formula & symmetry & case & method & remark & result & experimental value \\
\hline
Sc$_3$AlGaN$_5$ & Imm2 & - & HSE06+D3(BJ)-ATM & - & calculated bandgap energy 2.0 eV & - \\
Al$_4$Hf$_2$C$_5$ & C2/m & N$_{\mathrm{C}}$ (next to 5 Al), on 1 of 15 sublattice sites & DFT-PBE & - & N(E) within ~0.4 eV of E$_F$ 0.088 states/eV per atom & - \\
FeCoNi & Imm2 & - & DFT (LDA) & - & spin polarisation near the Fermi level -19.62 %; maximum local spin moment 2.210 μ_B & - \\
NiAl & - & (110)-oriented film, about 10 Å thick, with iron in place of the outermost aluminum & RPBE & - & N(E) within ~0.2 eV of E$_F$ 0.721 states/eV per atom; spin polarisation near the Fermi level -37.15 %; maximum local spin moment 3.098 μ_B & - \\
CoCrS2Br2 & Pmm2 & sheet, 2 layers & HSE03 & - & maximum local spin moment 2.808 μ_B & - \\
Bi2Sb2SeS3Te2 & - & sheet & DFT-PBE & doubtful & CBM depth below vacuum 4.8 eV & - \\
Y$_2$ScIn$_2$N$_5$ & Immm & - & DFT-PBE & - & Sc$_3$In$_2$N$_5$–Y$_3$In$_2$N$_5$ mixing energy (Immm endmembers as reference) 15.33 meV/atom & - \\
LuTaO4 & P2/c & (001) surface, 7.9 Å film & DFT-PBEsol & - & ionization potential 6.3 eV & - \\
MgCd$_3$Se$_2$Te$_2$ & P3m1 & (11$\bar{2}$0) surface, t$_{film}$ = 11.3 Å & DFT-PBEsol & - & ionization potential 5.5 eV & - \\
Zn$_8$S$_4$Se$_3$Te & Pm & - & r²SCAN+D4 & - & ΔH$_f$ -0.9 eV atom⁻¹ & - \\
B$_4$N$_3$P & R$\bar{3}$m & - & r²SCAN+D3(BJ) & doubtful & hole eff. mass (directional harmonic avg.) 1.030 mₑ & - \\
SnPtS4 & C2/m & - & DFT-PBE & - & electron band mass 0.40 mₑ & - \\
wolframite-type ScTaO$_4$ & - & - & DFT-r2SCAN & - & ΔH$_f$ -3.5 eV atom⁻¹ & - \\
TiNbRuAl$_2$ & I4mm & (110) surface, t$_{film}$ = 4.3 Å & PET-OMat-S (machine-learned potential) & - & specific surface energy 1.6 J/m2 & - \\
ordered Ge$_{0.5}$Si$_{0.5}$O$_2$ & P2/c & (001) surface, t$_{film}$ = 4.7 Å & DFT-r2SCAN & - & CBM depth below vacuum 3.6 eV & - \\
B1 AlN & - & - & MACE-MPA-0+D3(BJ) (machine-learned potential) & - & mean atomic volume 8 Å³ per atom & AlN (P63mc): volume = 10.43 Å³/atom (diffraction) \\